DFT results

When Sr3NiO4 (R-3c) (on the lattice of Ba3NiO4) is calculated with HSE, the theoretical electronic band gap is 3.64 eV. When PdCu4Ni2 (P-1, No. 2) is calculated with r²SCAN, the theoretical electronic band gap is 0.00 eV. We ran GW (G0W0 from r2SCAN) on Na2HPSe4 (P1) (on the lattice of Cu2HPSe4) and found that its theoretical electronic band gap is 2.83 eV. When Sc5MnPd4 (P4/mmm, No. 123) (treated as non-magnetic) is calculated with r²SCAN, the theoretical electronic band gap is 0.00 eV. We ran r²SCAN on BaAl2TiO6 (R3, No. 146) (R3-type order, 67% pairs of dissimilar atoms) and found that its theoretical electronic band gap is 3.82 eV. When C16H4Cl4N4 (P-1, No. 2) is calculated with MVS, the theoretical electronic band gap is 1.86 eV. When C8H32N4O16P4 (I-4) is calculated with DD-r2SCANH, the theoretical electronic band gap is 10.12 eV. When Zr3VC3N (R3m, No. 160) is calculated with r²SCAN, the theoretical electronic band gap is 0.00 eV. When imiterite (Ag2HgS2) is calculated with SOGGA, the theoretical electronic band gap is 0.50 eV. When YZrCo2 (P4/mmm, No. 123) is calculated with PBEsol+SOC, the theoretical electronic band gap is 0.00 eV. When PbHfS3 (R3m) is calculated with sX-LDA, the theoretical electronic band gap is 1.01 eV. When SrNi2P2 (I4/mmm) is calculated with HSE, the theoretical electronic band gap is 0.00 eV. As measured, SrNi2P2 (Immm) has a band gap of 0 eV (a metal, no gap). When SnGe5SeTe5 (Cm, No. 8) is calculated with HSE, the theoretical electronic band gap is 0.73 eV. We ran mBJ on C7H10O5 (P1, No. 1) (under 3 GPa) and found that its theoretical electronic band gap is 6.62 eV. When RuCu3Al5 (I-4m2, No. 119) is calculated with PBEsol+DMFT, the theoretical electronic band gap is 0.00 eV. When LiCdSeH (R-3m) (on the lattice of LiZnSeH) is calculated with HSE, the theoretical electronic band gap is 2.54 eV. When C16H2Br2F10N4 (P-1, No. 2) (under 4 GPa) is calculated with GW (G0W0 from HSE06), the theoretical electronic band gap is 4.13 eV. When NaAgBaCoV2O8 (P3m1, No. 156) is calculated with HSE, the theoretical electronic band gap is 0.00 eV. We ran GLLB-SC on NaTaF6 (P42/mcm) (+4.5% shear strain between [001] and [110]) and found that its theoretical electronic band gap is 10.02 eV. When Pb7Bi2 (P-31m, No. 162) (biaxial ε_∥ = -1.6%, (0001) plane) is calculated with r²SCAN, the theoretical electronic band gap is 0.00 eV. When Ni5Pd (P4/mmm) (no spin) is calculated with HSE, the theoretical electronic band gap is 0.00 eV. We ran HSE on VTi2Si2C5 (P3m1, No. 156) (biaxial ε_∥ = +1.5%, (11-20) plane) and found that its theoretical electronic band gap is 0.00 eV. When BaAsF (Cmcm, No. 63) is calculated with GGA-PBEsol, the theoretical electronic band gap is 0.00 eV. When Cr3Au7 (C2/m, No. 12) is calculated with HISS (remark: not the ground state), the theoretical electronic band gap is 0.00 eV.